DFT results

Calculations on hexagonal Re$_3$Mo$_3$Nb (space group No. 187) with r2SCAN+rVV10 yield a ΔH$_f$ of 0.00 eV per atom.

With r²SCAN, we obtain for tetragonal CuMn$_2$KSb$_2$ (space group No. 109) a largest altermagnetic band splitting of 0.44 eV, an average AM spin splitting of 0.112 eV and an energy of the lowest non-altermagnetic order relative to the lowest altermagnetic order of 3.8 meV per magnetic atom.

Calculations on rock-salt NpSb with PBE yield a volume of 30.6 Å³/atom. Experiment gives it a volume of 30.58 Å³/atom (diffraction).

Calculations on Sr2NiIrO6 (space group P21/c) with r2SCAN+U yield a net magnetization of 0.00 μ_B/atom.

Calculations on monoclinic Ti$_8$P$_{15}$ (space group No. 6) with r²SCAN yield a ΔH$_f$ of -0.89 eV per atom.

Calculations on hexagonal Ni$_2$SrGe (space group No. 194) with r²SCAN yield a mass density of 6.06 g cm⁻³, a formation energy ΔE$_{cp}$ relative to the most competing phases of 0 meV atom⁻¹, an E$_{coh}$ per atom of 4.16 eV per atom and a DOS at E$_F$ of 0.55 per eV per atom.

Calculations on rhombohedral LuLiS$_2$ (space group No. 166) with r²SCAN yield a rigidity modulus of 35 GPa and an E of 87 GPa.

Calculations on cubic AlLiRb$_2$F$_6$ (space group No. 225) with an optimally tuned hybrid (PBE-based) yield an optimally tuned short-range exact-exchange fraction of 45.2 % and a ⟨r²⟩ − ⟨r⟩² of the Wannier function used for tuning of 0.95 Å².

Calculations on tetragonal YSeF (space group No. 139) with r²SCAN yield a net magnetization of 0.00 μ_B/atom.

Calculations on Ba2YTaO6 (space group Fm-3m) with r²SCAN yield a ΔH$_f$ of -3.48 eV per atom.

With r²SCAN, we obtain for La2BeP4 (space group I-42d) a net magnetization of 0.00 μ_B/atom.

With r2SCAN, from the Fermi surface, we obtain for Ta3AlC2 (space group P63/mmc) a mean plasma frequency of 1.75 eV.

Calculations on cubic LaNa$_3$O$_3$ (space group No. 221) with r²SCAN yield a net magnetization of 0.00 μ_B/atom.

With r²SCAN, we obtain for SrSeO3 (space group P21/m) a ΔH$_f$ of -2.05 eV per atom. Measurements on SrSeO3 (phase not stated) find a formation enthalpy of -250.4 kcal/mol (298 K).

Calculations on LaYIr3Pt (space group R-3m) with r²SCAN yield a mass density of 14.84 g cm⁻³, a formation energy ΔE$_{cp}$ relative to the most competing phases of 43 meV atom⁻¹, an E$_{coh}$ per atom of 6.73 eV per atom and a DOS at E$_F$ of 0.66 per eV per atom.

With r2SCAN+rVV10, we obtain for pre-perovskite TiPbO$_3$ (space group No. 87) a ΔH$_f$ of -2.58 eV per atom. Measurements on TiPbO3 (P4mm) find a formation enthalpy of -1194 kJ/mol, or -2.476 eV/atom (298 K, Kubaschewski's thermochemical tables).

With r²SCAN, we obtain for hexagonal Be$_2$Os$_3$Hf$_3$Si (space group No. 189) a net magnetization of 0.00 μ_B/atom.

With r²SCAN, we obtain for tetragonal TlCs$_2$ICl$_4$ (space group No. 123) a net magnetization of 0.00 μ_B/atom.

Calculations on β-NbON with DD-r2SCANH with spin-orbit coupling yield a theoretical VBM–CBM gap of 2.72 eV. Measurements on NbON (P21/c) find a band gap of 2.1 eV (film).

With HSE06, we obtain for orthorhombic SnAg$_2$Te$_3$ (space group No. 36) a ΔH$_f$ of -0.20 eV per atom.

With HSE06, we obtain for akimotoite (MgSiO3) (space group R-3) a theoretical lowest direct bandgap of 8.25 eV. When MgSiO3 (enstatite, Pbca) is measured, the band gap is 8.8 eV (300 K, normal-incidence specular reflectance).

Calculations on tetragonal BiLuO$_2$Cl$_2$ (space group No. 99) with HSE06 yield a theoretical lowest direct bandgap of 4.13 eV.

Calculations on hexagonal Ti$_2$SF (space group No. 187) with PBE yield a rigidity modulus of 41 GPa and an E of 109 GPa.

With r²SCAN, we obtain for tetragonal Tl$_2$OsFeSc$_4$ (space group No. 123) a net magnetization of 0.13 μ_B/atom.

With r²SCAN, we obtain for hexagonal InLi (space group No. 194) a ΔH$_f$ of -0.28 eV per atom.

With r²SCAN, we obtain for Re6BC3 (space group P-6m2) a volume of 11.0 Å³/atom.

With r²SCAN, we obtain for orthorhombic ReNbTaB (space group No. 38) a mass density of 14.14 g cm⁻³, a formation energy ΔE$_{cp}$ relative to the most competing phases of 37 meV atom⁻¹, an E$_{coh}$ per atom of 7.67 eV per atom and a DOS at E$_F$ of 0.24 per eV per atom.

With r²SCAN, we obtain for rhombohedral CuLu$_2$LiSe$_4$ (space group No. 166) a net magnetization of 0.00 μ_B/atom.

Calculations on tetragonal CoI$_6$ (space group No. 82) with r2SCAN+U (remark: the magnetic order is undecided) yield a largest atomic magnetic moment of 2.60 Bohr magnetons, a saturation magnetic polarisation J$_s$ of 0.07 T and an energy change from FM to the most stable non-FM ordering of 0.0 meV per magnetic atom.

With r2SCAN+rVV10, we obtain for rhombohedral CrTlS$_2$ (space group No. 166) a ΔH$_f$ of -0.84 eV per atom.

Calculations on tetragonal Fe$_2$K$_2$GeAs$_4$ (space group No. 132) with the learned potential PET-OMATPES, at its own relaxed structure and not DFT's yield a MLIP-relaxed volume of 24.83 Å³/atom, a MLFF-predicted E$_{form}$ after MLFF relaxation of -0.197 eV per atom and a ΔE$_{MLIP}$ vs. competing phases (all phases MLIP-relaxed) of 164 meV atom⁻¹.

With r2SCAN+rVV10, we obtain for tetragonal PdGd$_2$O$_4$ (space group No. 139) a mass density of 8.73 g cm⁻³, a formation energy ΔE$_{cp}$ relative to the most competing phases of 77 meV atom⁻¹, an E$_{coh}$ per atom of 6.32 eV per atom and a DOS at E$_F$ of 0.25 per eV per atom.